| crystal | symmetry | case | theory | remark | calculated bandgap energy [eV] | measured |
|---|---|---|---|---|---|---|
| Ge2N3H | Cmc21 | - | r²SCAN+rVV10 | - | 3.49 | - |
| copper mercury selenide (Cu₂HgSe₃) | Cc | - | hybrid DFT (HSE06) | - | 0.00 | - |
| BaCoO₃ (barium cobaltite) | C2/m | - | DFT (r2SCAN) | - | 0.11 | - |
| InSbO₃ | Pna2₁ | - | hybrid DFT (HSE06) | - | 3.58 | - |
| Y₈RhPd₈Bi₇ intermetallic | F-43m | - | hybrid DFT (HSE06) | - | 0.00 | - |
| BaSnO₃ (barium stannate) | C2/c | - | hybrid DFT (HSE06) | - | 3.91 | BaSnO3 (cubic perovskite, Pm-3m): band gap = 2.95 eV (single crystal, optical transmission) |
| TeSO₄ | Cc | - | DFT (r2SCAN) | - | 3.34 | - |
| InNbO₄ (indium niobate) | C2/m | - | hybrid DFT (HSE06) | - | 5.06 | - |
| K₂W₂O₇ (potassium ditungstate) | P2₁/c | - | DD-r²SCANH with spin-orbit coupling | - | 4.91 | - |
| Ba₃Er₂O₅Cl₂ | I4/mmm | - | hybrid DFT (HSE06) | 4f levels left out | 5.22 | - |
| SrZr(AsO₄)₂ | C2/m | spin-restricted | r²SCANh | - | 5.21 | - |
| In₃AsSe₆ | Cm | - | hybrid DFT (HSE06) | - | 1.27 | - |